Calculations on tetragonal ReNb3 in P4/mmm with r²SCAN yield a shear elastic modulus of 91.2 GPa and an E of 241 GPa.

With r²SCAN, we obtain for cubic Fe3Ge in Fm-3m a highest magnetic moment on any atom of 2.71 μ_B, a Js of 1.76 T, an absolute DOS spin polarization at EF of 47 % and a min(E_non-FM) − EFM of 96 meV per magnetic atom. In experiments on it, the saturation moment per atom is 1.323 μB (saturation magnetisation). In experiments on Fe3Ge (Pm-3m), the ordered moment is 2.2 μB (for Fe, magnetization and Mossbauer spectroscopy).

Calculations on RaAu2 in I41/amd with r²SCAN yield a V/N of 31 Å³ per atom.

With r²SCAN, we obtain for monoclinic Na3Ti2Si2O12P in Cc a maximum longitudinal piezoelectric strain coefficient of 7.3 pC/N, a maximum longitudinal piezoelectric stress coefficient of 0.61 C/m2, a highest e31,f of a substrate-clamped film of 0.58 C/m2, a maximum piezoelectric voltage constant g33 of 61.6 mV m/N, a dh of 3.1 pC/N and a max. piezoelectric shear coefficient d_shear of 8.9 pC/N.

Calculations on In5Cr3O12 in I213 with r²SCAN+U yield a computed E_gap of 1.7 eV.

Calculations on monoclinic ScLiF4 in P2/c with r²SCAN yield a crystallographic density Dx of 3.16 g/cm^3 and a cohesive energy per atom of 5.40 eV atom⁻¹.

With r²SCAN+rVV10, we obtain for hexagonal Al2Y2I in P6_3/mmc a net spin moment of 0.0 Bohr magnetons per atom.

With r²SCAN, we obtain for orthorhombic perovskite MgNaH3 a crystallographic density Dx of 1.52 g/cm^3, an E_hull (compound itself excluded from the hull) of -16 meV/atom and a cohesive energy per atom of 2.26 eV atom⁻¹.